{"compound": "GdPt2Ga2", "space_group": "P4/nmm", "method": "PBE+U", "atomic volume [Å^3/atom]": 19}
{"compound": "CaLa4HgSe8", "space_group": "I-4", "method": "PET-OMat-S (machine-learned potential)", "atomic volume [Å^3/atom]": 27}
{"compound": "rock-salt barium selenide", "method": "rSCAN", "atomic volume [Å^3/atom]": 37, "measured": "volume 35.94 Å³/atom (diffraction)"}
{"compound": "LiRu2Tl", "space_group": "I4/mmm", "method": "SevenNet-l3i5 (machine-learned potential)", "atomic volume [Å^3/atom]": 16}
{"compound": "Mn2SeSO8", "space_group": "Amm2", "system": "(001) plane strained biaxially by +2%", "method": "CHGNet 0.3.0 (machine-learned potential)", "atomic volume [Å^3/atom]": 14}
{"compound": "Ga2PAs", "space_group": "P3m1", "system": "(0001) plane strained biaxially by +1.5%", "method": "GFN1-xTB (tight binding)", "atomic volume [Å^3/atom]": 24}
{"compound": "TaGe", "space_group": "F-43m", "method": "TPSS", "atomic volume [Å^3/atom]": 25}
{"compound": "AlIn2GaO6", "space_group": "R3", "method": "PBEsol", "atomic volume [Å^3/atom]": 11}
{"compound": "cotunnite-type calcium fluoride", "method": "PBEsol", "atomic volume [Å^3/atom]": 12, "measured": "CaF2 (Fm-3m): volume 13.59 Å³/atom (diffraction)"}
{"compound": "magnesium sulphide", "space_group": "P6_3mc", "system": "(11-20) plane strained biaxially by -1.5%", "method": "PET-MAD-S 1.6+D3(BJ) (machine-learned potential)", "atomic volume [Å^3/atom]": 22, "measured": "unstrained MgS (Fm-3m): volume 17.61 Å³/atom (diffraction)"}
{"compound": "antimony(III) sulfide", "space_group": "R-3m", "method": "r²SCAN+rVV10", "atomic volume [Å^3/atom]": 24, "measured": "Sb2S3 (Pnma): volume 24.25 Å³/atom (diffraction)"}
{"compound": "double perovskite strontium magnesium tungstate", "space_group": "I4/m", "system": "(001) plane strained biaxially by +2%", "method": "PBE", "atomic volume [Å^3/atom]": 13}
{"compound": "orthorhombic perovskite cadmium metastannate", "system": "+0.75% strain applied along the [010] axis", "method": "PBE", "atomic volume [Å^3/atom]": 13}
{"compound": "R8 silicon", "method": "GFN1-xTB (tight binding)", "atomic volume [Å^3/atom]": 20, "measured": "Si (Fd-3m): volume 20.02 Å³/atom (300 K, diffraction)"}
{"compound": "Pd4Co2Si3", "space_group": "Amm2", "system": "no spin", "method": "PBEsol", "atomic volume [Å^3/atom]": 13}
{"compound": "Mn4Ti2O9F2", "space_group": "C2/m", "method": "PBE+U", "atomic volume [Å^3/atom]": 13}